DFT results

cubic KMgBO₃ (P2₁3) | r2SCAN | r2SCAN full-QHA average linear CTE at 300 K: 18.7 ppm/°C | fraction of the positive contribution to thermal expansion canceled by modes with negative Grüneisen parameters at 300 K (r2SCAN): 0.0 %
cubic Pt₇Ga (Fm3̄m) | r2SCAN | magnetic moment: 0.0 Bohr magnetons per atom
LiY(CN2)2 (Pbcn) | r2SCAN+rVV10 | maximum Brillouin figure of merit n⁷p²/(ρv): 748.1 10⁻⁹ m² s/kg | pressure derivative of the average refractive index (dn/dP): 10.70 10⁻³ per GPa | maximum acousto-optic figure of merit M2 for longitudinal waves: 6.80 10⁻¹⁵ s³/kg
Cs2AgGeBr4Cl2 (I4/mmm) | r2SCAN+rVV10 | formation energy: -1.3 eV per atom
tetragonal LaTeCl (P4/nmm) | r2SCAN | electronic dielectric permittivity εel (r2SCAN meta-GGA): 7.50
TlSbF6 (R-3) | r2SCAN (remark: without LO-TO splitting) | highest optical phonon frequency at Γ: 629 cm^-1
rhombohedral Sc₅N₄S (R3̄m) | r2SCAN | lowest principal value of ρe-ph at 300 K from the r2SCAN functional: 21.88 μΩ cm | r2SCAN electrical resistivity anisotropy ratio (max/min): 2.42 | r2SCAN electron-phonon resistivity at 77 K in the Ziman approximation: 1.12 μΩ cm | r2SCAN phonon-limited TCR at 300 K: 0.486 % per K | Drude momentum relaxation time at T = 300 K calculated with r²SCAN: 15.1 fs | unscreened plasma frequency ωp from the r²SCAN functional: 3.45 eV
tetragonal SrZnBi₂ (I4/mmm) | r2SCAN, for the best-conducting or the mean polarisation (remark: above a zero of ε1 at 1.56 eV that is too damped to count) | lowest plasmon energy ħω_p (highest-conductivity or averaged polarization): 12.46 eV
orthorhombic HClO (hypochlorous acid) (Cmc2₁) | r2SCAN+rVV10 | principal EFG component Vzz at Cl: 61.10 10²¹ V/m² | chlorine quadrupole asymmetry parameter: 0.02 | chlorine-35 nuclear quadrupole resonance (NQR) frequency: 60.36 MHz | magnitude of the quadrupole coupling constant (QCC) of ³⁵Cl: 120.70 MHz
Li2Hg2Te3 (Imm2), temperature: 300, carriers: electrons, doping: 19 | derived from HSE06 and from r2SCAN's bands with HSE06's correction to the gap (with spin-orbit coupling) | calculated Eg (with SOC): 0.99 eV
orthorhombic molybdenum trioxide | r2SCAN | crystallographic density Dx: 4.60 g/cc | atomisation energy per atom: 5.58 eV per atom; vs experimental value: density = 4.71 g/cm³ (molybdite, 299 K, X-ray density), cohesive energy = 5.5367 eV per atom (rhombic, 0 K)
LiAlC (R-3m) | r2SCAN | magnetic moment: 0.0 Bohr magnetons per atom
α-titanium nitride iodide | optB86b-vdW | atomic volume: 21 A^3/atom; vs experimental value: volume = 20.68 Å³/atom (diffraction)
cubic Cs₂TlBiF₆ (Fm3̄m) | HSE06 (remark: without LO-TO splitting) | highest optical phonon frequency at Γ: 451 cm^-1
hexagonal ErCuSi (P6₃/mmc) | PBEsol, Reuss's bound at 300 K | PBEsol Reuss bulk modulus KR at 300 K: 98 GPa
monoclinic Ag₂HgGeF₈ (P2/m) | r2SCAN+D4 | formation energy: -1.9 eV per atom